Simulation summary

formula & symmetry & system & theory & remark & atomic volume [Å3/atom] & lab value \\
\hline
ordered Al$_{0.75}$Ga$_{0.25}$ & #221 & - & MACE-MPA-0 (machine-learned potential) & - & 16.7 & - \\
AlVNb2O8 & Cm & no spin & PBEsol & - & 12.0 & - \\
BaSr$_{2}$S$_{3}$ & #12 & - & HSE06 & - & 29.3 & - \\
Pd$_{6}$In$_{2}$SnSb & #187 & - & r2SCAN & - & 18.9 & - \\
Ba$_{2}$CdS$_{3}$ & #62 & - & PET-OMat-S (machine-learned potential) & - & 29.3 & volume 27.77 Å³/atom (diffraction) \\
YAu$_{4}$Ag$_{2}$ & #139 & biaxially strained by +1% in the (001) plane & r2SCAN & - & 19.6 & - \\
ordered Ge$_{0.75}$Si$_{0.25}$C & #187 & under uniaxial strain of +1% in the [11$\bar{2}$0] direction & r2SCAN+rVV10 & - & 15.2 & - \\
CO$_{2}$ & #136 & at a pressure of 0.5 GPa & HSE06+D3 & doubtful: two programs disagree under rVV10 & 14.3 & CO2 (Pa-3) at ambient pressure: volume 14.82 Å³/atom (150 K, diffraction) \\
MgSc$_{4}$Al$_{5}$ & #123 & biaxially strained by -1.5% in the (001) plane & PET-MAD-S 1.6 (machine-learned potential) & - & 19.2 & - \\
Sc3Ga2Al3P8 & Cmm2 & +1.6% biaxial strain in the (001) plane & r2SCAN & - & 22.8 & - \\
Ta2MoCo9 & R3m & - & MACE-MPA-0 (machine-learned potential) & - & 12.0 & - \\
CBrN & #44 & - & r2SCAN+D3(BJ) & - & 24.1 & - \\
Co$_{4}$Fe$_{3}$Ni & #115 & - & MEAM (force field) & - & 11.4 & - \\
VNi$_{5}$ & #65 & under uniaxial strain of +1.5% in the [001] direction & PBEsol & - & 10.7 & - \\
MnCoLi$_{2}$ & #123 & - & PBEsol & doubtful & 12.1 & - \\
PbAu2SiS4 & I222 & - & PBEsol & doubtful: it relaxed to a cell whose proportions differ from the given one's by over 8% & 22.8 & - \\